## Eu1 Mg2 Sb2 (P-3m1, trigonal), geometry: r2SCAN-rVV10
HSE06 results
calculated direct band gap: 1.75 eV

## rock-salt MgO
HSE06+D3 results
calculated direct band gap: 6.96 eV
experiment: band gap = 7.83 eV (rock salt)

## Cs2 In2 O16 Te6 (P-1, triclinic), with r2SCAN cell and atomic positions
QSGW results
calculated direct band gap: 6.39 eV

## Er-211 (BaEr<sub>2</sub>CuO<sub>5</sub>)
HSEsol results
remark: 4f levels left out
calculated direct band gap: 3.69 eV

## cotunnite (PbCl2) (Pnma)
PBEsol results
calculated direct band gap: 3.84 eV
experiment: band gap = 4.86 eV (probably a direct gap, at an unstated temperature, from optical spectra, on microcrystals embedded in NaCl)

## Cs3Sb2Br9 (P-3m1)
PBE0 results
calculated direct band gap: 3.24 eV
experiment: optical gap = 2.3 eV (powder)

## SnNb2O6 (C2/c), on the r2SCAN structure
DD-r²SCANH with spin-orbit coupling results
calculated direct band gap: 2.96 eV

## Bi1 K1 Se2 (R-3m, rhombohedral)
PBE+D3 results
calculated direct band gap: 1.50 eV
experiment: Bi1 K1 Se2 (alloy, Fm-3m): band gap = 0.84 eV (diffuse reflectance)

## Ba2 O11 Te2 V2 (P2<sub>1</sub>/m, monoclinic), with r2SCAN cell and atomic positions
r²SCANh results
calculated direct band gap: 4.37 eV

## 2H-WSe2 (P63/mmc), on the r2SCAN+rVV10 structure
evGW0 results
calculated direct band gap: 1.98 eV
experiment: smallest direct gap = 1.69 eV (as the energy of the A exciton, extrapolated to 0 K, by reflectance contrast spectroscopy, on a flake 20 nm thick)

## Bi1 Sb1 Se2 Te1 (R3m, rhombohedral)
r²SCAN0 results
calculated direct band gap: 1.53 eV
experiment: Bi1 Sb1 Se2 Te1 (tetradymite solid solution, R-3m): band gap = 0.3 eV (77 K, scanning tunneling spectroscopy)

## demicheleite-(Br) (BiSBr), geometry: r2SCAN-rVV10
HSE06 results
calculated direct band gap: 2.82 eV
experiment: BiSBr (Pnma): smallest direct gap = 2.03 eV (film, photothermal deflection spectroscopy)